{"compound": "NiPt2RuGe4", "space_group": "Pm", "system": "-3% [010] uniaxial strain", "method": "PET-OMat-S (machine-learned potential)", "volume [Å³/atom]": 16}
{"compound": "Pt2Al3", "space_group": "P-3m1", "method": "PBE", "volume [Å³/atom]": 16}
{"compound": "ordered Ge0.9375Si0.0625", "space_group": "P3m1", "system": "(0001) biaxial strain, ε = -1.2%", "method": "Tersoff (force field)", "volume [Å³/atom]": 22}
{"compound": "InAu4As", "space_group": "F-43m", "method": "MACE-MPA-0 (machine-learned potential)", "volume [Å³/atom]": 20}
{"compound": "MgZnO2", "space_group": "P3m1", "system": "-2% uniaxial strain along [0001]", "method": "PBE+D3(BJ)", "volume [Å³/atom]": 12}
{"compound": "2H-molybdenum ditelluride", "space_group": "P6_3/mmc", "system": "(0001) biaxial strain, ε = +2%", "measured": "unstrained MoTe2 (P63/mmc): volume 24.96 Å³/atom (diffraction)", "method": "LDA", "volume [Å³/atom]": 25}
{"compound": "FeBiSe3", "space_group": "R3m", "method": "PBEsol", "volume [Å³/atom]": 23}
{"compound": "CaSb2O6", "space_group": "Fm-3m", "measured": "CaSb2O6 (P-31m): volume 13.27 Å³/atom (294 K, diffraction)", "method": "PBE+U", "volume [Å³/atom]": 14}
{"compound": "CdZnO2", "space_group": "P3m1", "system": "+0.75% biaxial strain in the (10-10) plane", "method": "revPBE+D3", "volume [Å³/atom]": 15}
{"compound": "In9MgLa2", "space_group": "P-3m1", "system": "(0001) biaxial strain, ε = -3%", "method": "r2SCAN", "volume [Å³/atom]": 25}
{"compound": "hexagonal yttria", "space_group": "P-3m1", "system": "at a pressure of 10 GPa", "measured": "Y2O3 (Ia-3) at ambient pressure: volume 14.89 Å³/atom (diffraction)", "method": "SevenNet-0 (machine-learned potential)", "volume [Å³/atom]": 13}
{"compound": "CdCaF4", "space_group": "R-3m", "system": "(10-10) biaxial strain, ε = +1.5%", "method": "PET-OMat-S (machine-learned potential)", "volume [Å³/atom]": 14}
{"compound": "Pd5CoGeSi2", "space_group": "Amm2", "method": "PBE", "volume [Å³/atom]": 14}
{"compound": "TaSiCSn", "space_group": "Pmm2", "method": "PBEsol", "volume [Å³/atom]": 17}
{"compound": "Co2IrTi", "space_group": "P4/mmm", "system": "(110) biaxial strain, ε = -0.5%", "method": "PBEsol", "volume [Å³/atom]": 12}
{"compound": "FeMnBa2O6", "space_group": "P4/mmm", "system": "(001) biaxial strain, ε = +3%", "method": "PBEsol", "volume [Å³/atom]": 12}